Computed values

BaCoO2 [P3121, #152] by vdW-DF2 → maximum atom-resolved spin moment 2.410 Bohr magnetons
BaCuO6I [P312, #149] by DFT-PBEsol → maximum atom-resolved spin moment 0.905 Bohr magnetons
CsMnBr3 [P63/mmc, #194], (10-10) surface plane, 6.5 Å thick layer by PBEsol+SOC (remark: not the ground state) → maximum atom-resolved spin moment 4.404 Bohr magnetons, maximum absolute site-resolved orbital moment m_orb 0.010 Bohr magnetons
tavorite-type LiPVO4F by r2SCAN+D3(BJ)-ATM (remark: doubtful: differences from other cells or methods may come from unequal k-meshes, smearings or other settings) → maximum atom-resolved spin moment 1.657 Bohr magnetons
MnHgC4N4S4 [I-4, #82] by mTASK → maximum atom-resolved spin moment 4.556 Bohr magnetons
SrMnCr2O8 [P-3] by r2SCAN+rVV10 (remark: not the ground state) → maximum atom-resolved spin moment 4.042 Bohr magnetons
Ca4IrO6 [R-3c, #167] by TASK → maximum atom-resolved spin moment 0.617 Bohr magnetons [experiment: ordered moment = 0.42 μB (for Ir, taking the moments' arrangement from a calculation, at 4 K, by neutron diffraction, on a powder)]
NbGaF6 [P312, #149], point defect Ga_i^0, 24-atom supercell by hybrid DFT (HSE06) (remark: doubtful: differences from other cells or methods may come from unequal k-meshes, smearings or other settings) → maximum atom-resolved spin moment 0.279 Bohr magnetons
NiCN2 [Cmcm, #63] by DFT-PBEsol → maximum atom-resolved spin moment 1.140 Bohr magnetons
Co2PtNi3Al6 [P2/m, #10], (100) surface plane, 6.1 Å thick layer by hybrid DFT (HSE06) → maximum atom-resolved spin moment 1.719 Bohr magnetons
NaCoF3 [Pnma, #62], (100) surface plane, 11.2 Å thick layer by hybrid DFT (HSE06) (remark: not the ground state) → maximum atom-resolved spin moment 2.733 Bohr magnetons
BiMnO3 [Pnma] by HISS → maximum atom-resolved spin moment 3.640 Bohr magnetons [experiment: BiMnO3 (monoclinic perovskite, C2): ordered moment = 3.2 μB (for Mn, 20 K, neutron powder diffraction)]